DFT results

| compound | symmetry | system | method | remark | highest zone-center phonon [cm⁻¹] | lab value |
|---|---|---|---|---|---|---|
| SnSi13 | R3m | - | r²SCAN | without LO-TO splitting | 508 | - |
| CuRhHfSi2 | I-4m2 | - | PBEsol | without LO-TO splitting | 531 | - |
| anti-CdCl2-type yttrium hypocarbide | - | sheared by +3% between the [11-20] and [1-100] axes | r²SCAN | without LO-TO splitting | 405 | - |
| TiVSi2C4 | P3m1 | same cell size and shape as WTiSi2C4 | MACE-MPA-0 (machine-learned potential) | without LO-TO splitting | 698 | - |
| lithium azide (LiN3) | I4/mcm | - | optPBE-vdW | without LO-TO splitting | 2128 | LiN3 (C2/m): highest zone-centre phonon 2092 cm⁻¹ (infrared-active asymmetric azide stretch) |
| NbSc2LiO6 | R3 | +4.5% biaxial strain in (0001), no Poisson relaxation | MACE-MPA-0 (machine-learned potential) | without LO-TO splitting | 671 | - |
| AgTl4Br3I2 | C2/m | same cell size and shape as Tl4InBr3I2 | PBEsol | without LO-TO splitting | 111 | - |
| ScBaSiF | P4/nmm | - | PBEsol | without LO-TO splitting | 311 | - |
| AgScSrTe3 | Cmcm | - | r²SCAN | without LO-TO splitting | 211 | - |
| Al6Si5 | R-3c | (0001) biaxial strain, ε = -0.8% | r²SCAN | without LO-TO splitting | 434 | - |
| Al3NiLa4 | Pmm2 | - | PET-OMat-S (machine-learned potential) | without LO-TO splitting | 322 | - |
| MnPd | Cmmm | - | PBEsol | not the ground state; without LO-TO splitting | 243 | - |
| ZnCuYLa | F-43m | - | r²SCAN | without LO-TO splitting | 135 | - |
| LiNi2P2 | I4/mmm | +1.5% biaxial strain in the (001) plane | PET-OMat-S (machine-learned potential) | without LO-TO splitting | 475 | - |
| AlZnHgSc | F-43m | - | LDA | without LO-TO splitting | 203 | - |
| Ti2AlSiGe | Imm2 | on the lattice of Hf2AlSiGe | PBEsol | without LO-TO splitting | 405 | - |